Computed values

formula & symmetry & case & method & remark & result & measured \\
\hline
rock-salt GaAs & Fm-3m & - & PBEsol & doubtful & energy relative to wurtzite 235.8 meV atom⁻¹ & - \\
zinc-blende Sn0.5Si0.5 & - & -3% biaxial strain in the (111) plane & GFN1-xTB (tight binding) & - & min. optical phonon freq. at Γ (imag. as negative) 373.4 1/cm & - \\
InLi2N & Cmcm & - & LDA & doubtful: it relaxed to a cell whose proportions differ from the given one's by over 8% & E_f -0.46 eV atom⁻¹ & - \\
In3GaP4 & P-43m & - & PBEsol & - & average volume per atom 23.9 Å³ per atom & - \\
GaS & R-3m & -3% uniaxial strain along [1-100] & LDA & - & average volume per atom 20.5 Å³ per atom & unstrained GaS (P63/mmc): volume 21.57 Å³/atom (diffraction) \\
W4CoNi & R-3m & - & r2SCAN & doubtful: it includes the strain energy of another functional's geometry & E_f 0.80 eV atom⁻¹ & - \\
Gd5Mg2As6 & Pbam & - & PBE+U & - & net spin moment 2.76 μB/atom & - \\
PtSeTe & P3m1 & - & vdW-DF2 & doubtful: it relaxed to a cell whose proportions differ from the given one's by over 8%; without LO-TO splitting & highest-frequency Γ mode without LO–TO splitting 172 1/cm & - \\
Ge2ZrSnO6 & R3m & - & PBEsol & without LO-TO splitting & highest-frequency Γ mode without LO–TO splitting 774 1/cm & - \\
MgZnSeTe & Pmm2 & - & r2SCAN & - & average volume per atom 27.6 Å³ per atom & - \\
GaBNAs & P-6m2 & - & PBE0@PBE & - & calculated band-gap energy 1.62 eV & - \\
ScRh5 & P6/mmm & - & MACE-MPA-0 (machine-learned potential) & - & min. optical phonon freq. at Γ (imag. as negative) -78.35 1/cm & - \\